Simulation summary

orthorhombic Ca₂ZnO₃ (calcium zinc oxide) (#71) by DFT (LDA) -> calculated smallest direct gap 2.757 eV
hexagonal Mn₂SeTe (#187), +1.2% isotropic strain within the (0001) plane by DFT-PBEsol -> largest spin moment on one atom 3.998 μB
tetragonal KMgSb (potassium magnesium antimonide) (#129), -4.5% isotropic strain within the (001) plane by DFT (LDA) -> calculated smallest direct gap 1.375 eV
monoclinic In₃PAsSb (#8), +1.5% isotropic strain within the (001) plane by optB88-vdW -> volume 31.5 Å³/atom
orthorhombic ZrNbO₄ (zirconium niobium oxide) (#18) by DFT-r2SCAN -> volume 12.2 Å³/atom
24R-SiC (R3m), at 4 GPa by DFT-PBE -> electron effective mass 0.46 m_e [measured: SiC (α, wurtzite, P63mc) at ambient pressure: electron mass 0.6 m_e]
monoclinic Fe-Ni compound Fe₅Ni₂ (#12), +1.2% isotropic strain within the (001) plane by DFT-PBE -> density of states within about 0.2 eV of the Fermi level 1.011 states/eV per atom, spin polarisation near the Fermi level -54.46 %, largest spin moment on one atom 2.680 μB, energy relative to the unstrained cell 3.255 meV/atom, mean in-plane stress, positive in tension 3.966 GPa
monoclinic TlAlH₄ (thallium aluminum hydride) (#15) by DFT-r2SCAN (remark: doubtful: it includes the strain energy of another functional's geometry) -> formation energy 0.05 eV/atom
trigonal HgZnSe₂ (mercury zinc selenide) (#156) by DFT-PBEsol -> density 6.876 g/cm³, mean distance to the nearest neighbour 2.503 Å, lattice constant a 4.146 Å, lattice constant c 6.878 Å, mean distance from the Se site to its 4 nearest neighbours 2.557 Å
scandium aluminate perovskite, uniaxial strain ε = +1.5% along [001] by rigid-ion Morse (force field) -> volume 9.6 Å³/atom [measured: unstrained ScAlO3 (Pnma): volume 9.30 Å³/atom (293 K, diffraction)]
NbMoIr6 (P-6m2) by SevenNet-0 (machine-learned potential) -> bulk modulus 307 GPa
rhombohedral MgPdO₂ (magnesium palladium oxide) (#166) by DFT-PBEsol -> formation energy -1.26 eV/atom
RuCo2Ni2Si10 (R-3m), -1% biaxial strain in the (0001) plane by DFT-PBEsol -> volume 12.9 Å³/atom
cubic Os-Rh-Al compound OsRhAl₂ (#225) by optB86b-vdW -> bulk modulus 225 GPa
trigonal In₃P₂As (#156) by r²SCAN+rVV10 -> elastic Debye temperature 282.6 K
trigonal InB₃N₂P₂ (#156) by PBE+D3(BJ) -> volume 12.2 Å³/atom